Computed values

Task: estimate the r²SCAN+rVV10 result for BiFeO3 (P4mm).
Answer: maximum site-projected spin moment 3.935 Bohr magnetons and median optical transition energy 5.411 eV
When BiFeO3 (rhombohedrally distorted perovskite, R3c) is measured, the ordered moment is 4.11 μB (single crystal, for Fe).

Task: estimate the GGA-PBEsol result for CsVCl3 (P63/mmc, No. 194) (+1.5% biaxial strain in the (0001) plane) (remark: doubtful: the run may have ended in a false, metastable or unconverged electronic or spin state).
Answer: maximum site-projected spin moment 1.867 Bohr magnetons, E(ε) − E(0) 0.537 meV atom⁻¹ and ⟨σ_∥⟩ (tension positive) 0.579 GPa
In the lab, unstrained CsVCl3 (CsNiCl3 type, P63/mmc) shows an ordered moment of 1.9 μB (single crystal, for V, extrapolated to 0 K).

Task: estimate the GGA-PBEsol result for NaSr2Fe2N3 (C2/c, No. 15).
Answer: maximum site-projected spin moment 1.876 Bohr magnetons

Q: What does PBEsol+SOC give for Cs2FeH4 (I4/mmm, No. 139)?
A: The maximum site-projected spin moment is 2.022 Bohr magnetons and the largest single-atom μ_orb (magnitude) is 0.187 Bohr magnetons.

Task: estimate the r²SCANh result for NiTeMoO6 (P21212, No. 18) (remark: not the ground state).
Answer: maximum site-projected spin moment 1.735 Bohr magnetons

Task: estimate the optPBE-vdW result for Mn2As2O7 (C2/m) (spins ferromagnetic).
Answer: maximum site-projected spin moment 4.488 Bohr magnetons

Task: estimate the PBEsol+SOC result for MgMn3Se2Te2 (P3m1, No. 156).
Answer: maximum site-projected spin moment 4.384 Bohr magnetons and largest single-atom μ_orb (magnitude) 0.025 Bohr magnetons

Task: estimate the HSE result for Ba2LuRuO6 (Fm-3m, No. 225) (started as Fm-3m).
Answer: maximum site-projected spin moment 2.141 Bohr magnetons
When Ba2LuRuO6 (Fm-3m) is measured, the ordered moment is 2.43 μB (for Ru, with the magnetic form factor of Zr⁺, at 5 K, by neutron diffraction, on a powder).

Q: What does PBEsol+SOC give for CuSO4 (C2/c)?
A: The maximum site-projected spin moment is 0.617 Bohr magnetons and the largest single-atom μ_orb (magnitude) is 0.089 Bohr magnetons.
As measured, CuSO4 (Pnma) has an ordered moment of 0.83 μB (for Cu, 4.2 K).

Q: What does HSE give for UNiGa5 (P4/mmm, No. 123) (remark: not the ground state; doubtful)?
A: The maximum site-projected spin moment is 1.932 Bohr magnetons.

Q: What does TPSSh give for CrSeBr (C2/m)?
A: The maximum site-projected spin moment is 3.143 Bohr magnetons.

Task: estimate the HSE result for MnS6F2 (C2/m) (-1.2% biaxial strain in the (010) plane).
Answer: maximum site-projected spin moment 4.248 Bohr magnetons

Task: estimate the HSE result for TiVMo2O6 (R3) (+1% uniaxial strain along [0001]) (remark: doubtful).
Answer: maximum site-projected spin moment 2.033 Bohr magnetons

Task: estimate the HSE06+D3 result for IrAsO2F6 (Cmmm, No. 65).
Answer: maximum site-projected spin moment 1.349 Bohr magnetons

Task: estimate the M05-2X result for PbNiC2O6 (R-3m, No. 166) (at 7.5 GPa).
Answer: maximum site-projected spin moment 1.806 Bohr magnetons

Task: estimate the HSE result for CrHfF6 (I4/mmm, No. 139) (at 9 GPa).
Answer: maximum site-projected spin moment 3.049 Bohr magnetons

Q: What does r²SCAN give for La2FeCoO6 (R-3, No. 148)?
A: The maximum site-projected spin moment is 3.934 Bohr magnetons and the median optical transition energy is 4.291 eV.

Q: What does LMBJ give for HfMnO4 (P21/c)?
A: The maximum site-projected spin moment is 2.528 Bohr magnetons.

Q: What does HSE give for Mn2CoMg (F-43m) (remark: not the ground state)?
A: The maximum site-projected spin moment is 4.172 Bohr magnetons.

Task: estimate the SCAN result for Hf3VO8 (P-4m2).
Answer: maximum site-projected spin moment 1.103 Bohr magnetons

Q: What does LDA+U give for CsPuCO5 (P63/mmc, No. 194)?
A: The maximum site-projected spin moment is 2.370 Bohr magnetons.

Task: estimate the HSE result for PbVS3 (Cmc21, No. 36) (on the lattice of BaVS3).
Answer: maximum site-projected spin moment 1.184 Bohr magnetons

Task: estimate the PBEsol+D3(BJ) result for C4H12Br4CuN2 (C2/c, No. 15) (at 9 GPa).
Answer: maximum site-projected spin moment 0.397 Bohr magnetons

Task: estimate the optB88-vdW result for Y2ZnMnO6 (C2/m) (spins ferromagnetic).
Answer: maximum site-projected spin moment 2.593 Bohr magnetons